Y3Ga5O12 [Ia-3d], interstitial S / the study of a defect (r²SCAN, against HSE06's band edges) / defect's formation energy in mid-gap, under the growth that favours it: 4.96 eV / interstitial's formation energy in mid-gap, from its element: 4.96 eV
orthorhombic CaMgPb(013) slab [Pnma] / r²SCAN+rVV10 / work function: 3.55 eV
monoclinic Ni2O9V4 [Cc] / r²SCAN+U / shear modulus: 89 GPa / Young's modulus: 234 GPa
double perovskite Ba2O6SbY / PBEsol ΔSCF, scaled to measurement / estimated energy of Ce³⁺'s lowest 4f-5d absorption: 3.32 eV
tetragonal GdNaO2 [I4_1/amd] / an estimate of Ce³⁺'s light (PBEsol ΔSCF and a learned potential's force constants, scaled to measurement) / estimated energy of Ce³⁺'s 5d-4f emission: 2.84 eV
pyrite-type GeN2 [Pa-3], Mg_Ge / r²SCAN, against HSE06's band edges / defect's deepest level, from the nearer band edge: 0.25 eV
orthorhombic LaPtSi2(100) slab [Cmcm] / r2SCAN / work function: 3.87 eV
Rb2ZnTe2 [Ibam] / r2SCAN / density: 4.17 g/cm³ / energy above competing phases: -50 meV/atom / cohesive energy: 2.56 eV/atom
CaGeN2 [I-42d] / r2SCAN / electronic permittivity by r2SCAN: 5.19
HfTi2P [Cmcm] / r2SCAN / bulk modulus: 152 GPa
tetragonal BC2Sc2 [I4/mmm] / PBEsol / bulk modulus: 148 GPa
orthorhombic AgCd2InS4(100) slab [Pmn2_1] / r2SCAN / surface energy: 0.43 J/m2
cubic NZn2Zr4(111) slab [Fd-3m] / PET-MAD / adsorption energy of whole H2 by a learned potential, which relaxed the structures: -0.43 eV
cubic ordered ZnTe0.75Se0.25 [P-43m] / r2SCAN / electronic permittivity by r2SCAN: 7.52
rhombohedral Ba2La2MgO12Ti3(11-26) slab [R-3m] / r2SCAN / ionization potential: 5.63 eV
hexagonal GaNdZn(10-10) slab [P6_3mc], slab: large / BEEF-vdW, on RPBE's structures / adsorption energy of H by BEEF-vdW: -0.50 eV